DFT results

BaScAuS3 (Cmcm) by HSE06 => computed energy gap 2.0 eV
A15 Fe (Pm-3n) by HSE06 => computed energy gap 0.0 eV [lab value: Fe (Im-3m): band gap = 0 eV (a metal, no gap)]
monoclinic BeCdSn2As4 (C2) by HSE06 => computed energy gap 0.8 eV
cubic MgTiAuAg (F-43m), (110) surface plane, 9.1 Å film by HSE06 => computed energy gap 0.0 eV